First-principles data

[PET-OMat-S (machine-learned potential)] stannite Cu2CdSiTe4 in I-42m, +1.2% biaxial strain in the (110) plane: V/N = 29.1 A^3/atom
[MS0] MgBePb₂P₄ in I4̄: V/N = 23.5 A^3/atom
[PET-OMat-S (machine-learned potential)] PdF₃ (palladium(II,IV) fluoride) in R3̄c, biaxially strained by +3.6% in the (101̄0) plane: V/N = 14.4 A^3/atom; vs experiment: unstrained PdF3 (R-3c): volume 12.78 Å³/atom (diffraction)
[r2SCAN+rVV10] TiTaSe₄ in C2/m: V/N = 22.2 A^3/atom
[rev-vdW-DF2] Ta2SnS2Se4 in P3m1: V/N = 23.0 A^3/atom
[HSE12] Sb₂O₂Te in I4/mmm: V/N = 18.3 A^3/atom
[DFT (r2SCAN)] W2Mo2CrN5 in P3m1, P3m1 order with 14% unlike pairs: V/N = 9.8 A^3/atom
[PET-OMat-S (machine-learned potential)] Mg₃Y₃Au₂Cu in P6̄2m, biaxially strained by +1.2% in the (112̄0) plane: V/N = 22.6 A^3/atom
[DFT (r2SCAN)] NbRuCoAl in F-43m: V/N = 14.0 A^3/atom
[DFT (r2SCAN)] ZrTaCr₂C₄ in R3̄m (remark: doubtful): V/N = 10.6 A^3/atom
[DFT (PBEsol)] Nb₄CrCuB₄ in P4/m: V/N = 11.2 A^3/atom
[CHGNet 0.3.0 (machine-learned potential)] HfPd in Pmma: V/N = 18.3 A^3/atom
[DFT (r2SCAN)] MoWIr₆Ge₈ in R3: V/N = 15.5 A^3/atom
[PET-OMat-S (machine-learned potential)] CaHgGe in P6₃/mmc: V/N = 24.6 A^3/atom
[PET-OMat-S (machine-learned potential)] Pd₃Co₇ in C2/m: V/N = 12.3 A^3/atom
[r2SCAN+D3(BJ)] BiPOS₂ in P4/nmm, at p = 3 GPa: V/N = 17.3 A^3/atom